Simulation summary

GFN1-xTB (tight binding) run on 36H-SiC, -2.25% (0001) biaxial strain (remark: doubtful: the cell may not be fully relaxed) finished: computed smallest direct gap = 2.903 eV [experiment: unstrained SiC (3C, F-43m): smallest direct gap 6.0 eV (298 K)]
r2SCAN run on Li2Ni2TeO6 (C2/m) (remark: not the ground state; doubtful) finished: hole conductivity effective mass (directional harmonic mean) = 4.246 m₀
LDA run on Hf3Zr3CoSb2 (P-62m) finished: density of states N(E) averaged over approximately E_F ± 0.2 eV = 0.783 states/eV per atom
HSE06 run on Rb3TcO4 (I-42m), -1% uniaxial strain along [100] finished: V/N = 22 A^3/atom
PET-OMat-S (machine-learned potential) run on Mo2WRu4Co (C2/m) finished: bulk modulus B_0 = 271 GPa
PET-MAD-S 1.6 (machine-learned potential) run on La2Cu2O5 (Pbam), +1.6% (100) biaxial strain finished: V/N = 12 A^3/atom [experiment: unstrained La2Cu2O5 (Pbam): volume 12.53 Å³/atom (diffraction)]
EAM (force field) run on WCu8 (I4/mmm) (remark: doubtful: it relaxed to a cell whose proportions differ from the given one's by over 8%) finished: wavenumber of the lowest-lying optical phonon at the Brillouin zone centre (negative if imaginary) = -31.33 cm-1
PBEsol+DMFT run on ScNb2O6 (P21), [100] axis strained uniaxially by -1% finished: max. long-lived d moment (PM state) = 0.224 μ_B, largest instantaneous d-electron local moment = 1.413 μ_B, quasiparticle mass enhancement 1/Z = 1.281
PBEsol run on Pt2Ni9Ge (P4/mmm) finished: density of states N(E) averaged over approximately E_F ± 0.4 eV = 1.387 states/eV per atom, spin polarization ratio near the Fermi energy = -31.52 %, highest spin moment of any atom = 0.655 μ_B
LDA run on PdPtAuZn (I4/mmm) finished: computed electronic band gap = 0.0 eV
PBEsol run on ordered Ge1.5Si1.5N4 (R3), [0001] axis strained uniaxially by +3% finished: E_strain = 11.25 meV/atom, uniaxial tensile stress (negative in compression) = 11.75 GPa
PET-OMat-S (machine-learned potential) run on Y3Cu4Ge4 (Immm), [001] axis strained uniaxially by -1.5% finished: V/N = 18 A^3/atom
r2SCAN run on CePtSi (I41md) finished: optical reflectance for 589 nm light = 55.06 %, 589 nm refractive index = 2.445, k (589 nm) = 3.145, 193 nm refractive index = 1.541, k (193 nm) = 1.931
evGW@r²SCAN run on Ge2S3H2 (R-3), -0.75% (0001) biaxial strain finished: computed electronic band gap = 5.1 eV
HSE06 run on Rb2TaNbO6 (Imm2), +1.12% shear strain between [010] and [100] finished: computed electronic band gap = 3.9 eV
WC run on SrMgO4 (C2), ε_biax = +1.5% in the (100) plane, all other strains zero finished: m_e* = 1.29 m₀
r²SCAN+D3(BJ) run on C2N2Te3 (Pnma), +3.6% biaxial strain in the (100) plane finished: m_e* = 0.62 m₀
HSE06 run on InGeO3 (P-31m) finished: computed smallest direct gap = 3.015 eV, hole conductivity effective mass (directional harmonic mean) = 0.800 m₀
HSE06 run on WFeIr2 (P4/mmm), on the lattice of NbFeIr2 finished: computed electronic band gap = 0.0 eV
r2SCAN run on Ni3Cd (I4/mmm), on the lattice of Ni3Ga finished: density of states N(E) averaged over approximately E_F ± 0.2 eV = 1.000 states/eV per atom, avg. Fermi velocity v_F = 2.305 10⁵ m/s, spin polarization ratio near the Fermi energy = -70.27 %, Voigt–Reuss–Hill shear modulus = 75.30 GPa, aggregate Young's modulus Y (VRH) = 208.7 GPa, single-crystal elastic constant C11 = 365.6 GPa
r2SCAN run on TiTa2W4 (C2/m) finished: V/N = 17 A^3/atom
LDA (VWN) run on Au5NiP (P4/mmm) finished: density of states N(E) averaged over approximately E_F ± 0.2 eV = 0.598 states/eV per atom
HSE06+D3(BJ) run on S (I4/mmm), pressurized to 3 GPa finished: wavenumber of the lowest-lying optical phonon at the Brillouin zone centre (negative if imaginary) = 208.4 cm-1
PET-OMAD-S (machine-learned potential) run on La2PdCu (P4/mmm) finished: formation enthalpy = -0.5 eV per atom
PET-OMat-S (machine-learned potential) run on K3SeO4F (P-43m) finished: V/N = 20 A^3/atom
HSE06 run on MgZr2Mo (P4/mmm) (remark: doubtful: it includes the strain energy of another functional's geometry) finished: formation enthalpy = 0.0 eV per atom
rev-vdW-DF2 run on PdSnSe4 (P21/c) (remark: doubtful: it relaxed to a cell whose proportions differ from the given one's by over 8%) finished: V/N = 25 A^3/atom
OFR2 run on MgAg2SnS4 (P-42m) finished: hole conductivity effective mass (directional harmonic mean) = 0.385 m₀
LDA+U run on AgVO3 (R-3) finished: V/N = 11 A^3/atom [experiment: AgVO3 (C2/c): volume 14.08 Å³/atom (diffraction)]
PET-OMat-S (machine-learned potential) run on Os4Rh5 (I4/mmm), fixed Os4Pt5 cell finished: Voigt–Reuss–Hill shear modulus = 135.9 GPa, aggregate Young's modulus Y (VRH) = 339.1 GPa, single-crystal elastic constant C11 = 402.0 GPa, single-crystal elastic constant C12 = 104.8 GPa, single-crystal elastic constant C13 = 158.7 GPa, single-crystal elastic constant C33 = 368.6 GPa
r2SCAN run on Ti4MoPt3 (P4/mmm) finished: density = 11.53 g/cm^3, mean distance to the closest neighbouring atom = 2.711 Å, lattice parameter along the a axis = 3.265 Å, lattice parameter c = 11.79 Å, mean Pt-site bond distance (CN = 14) = 2.918 Å
PBEsol run on Co3Pt (I4/mmm) finished: density of states N(E) averaged over approximately E_F ± 0.2 eV = 1.085 states/eV per atom, spin polarization ratio near the Fermi energy = -74.34 %, highest spin moment of any atom = 1.832 μ_B